DFT results

| Compound | Symmetry | Functional | Remark | Volume [Å³/atom] | experiment |
|---|---|---|---|---|---|
| ordered Ba₀.₅Sr₀.₅Si₂ | C222₁, orthorhombic | PBE | - | 24.5 | - |
| Mg₂TiGeO₆ | R3, rhombohedral | PBE | - | 10.3 | - |
| Cd2STe | P3m1 | PBE | - | 31.0 | - |
| rock salt NbC | - | PBE | - | 11.3 | volume = 11.16 Å³/atom (diffraction) |
| MnFeB2 | Pmc21 | MACE-MPA-0 (machine-learned potential) | - | 7.9 | - |
| ordered Cd₀.₅Zn₀.₅Te | I4̄2d, tetragonal | PET-MAD-S 1.6+D3(BJ) (machine-learned potential) | - | 31.1 | - |
| CuAu-type LiBi | - | RPBE | - | 24.9 | - |
| FeCoNi | P2/m, monoclinic | MACE-MPA-0 (machine-learned potential) | - | 11.4 | - |
| PtNiGeSi | Pmn2₁, orthorhombic | PBEsol | - | 14.1 | - |
| OsSnS | Pmn2₁, orthorhombic | PBEsol | - | 17.9 | - |
| Mg₂Sn₂SiGeO₁₀ | Cm, monoclinic | rigid-ion Morse (force field) | - | 11.6 | - |
| MnZnPCl | R3m, rhombohedral | MACE-MPA-0+D3(BJ) (machine-learned potential) | not the ground state | 22.0 | - |
| RbGeCl₃ | P2₁/m, monoclinic | PET-OMAD-S (machine-learned potential) | - | 30.2 | volume = 30.86 Å³/atom (diffraction) |
| A15 Nb₃Pb | - | PBEsol | - | 18.6 | volume = 18.30 Å³/atom (diffraction) |
| TlSe | I4/mcm, tetragonal | LDA | - | 26.1 | volume = 28.02 Å³/atom (diffraction) |
| ZrSi2GeO8 | P2/m | PBE | - | 9.7 | - |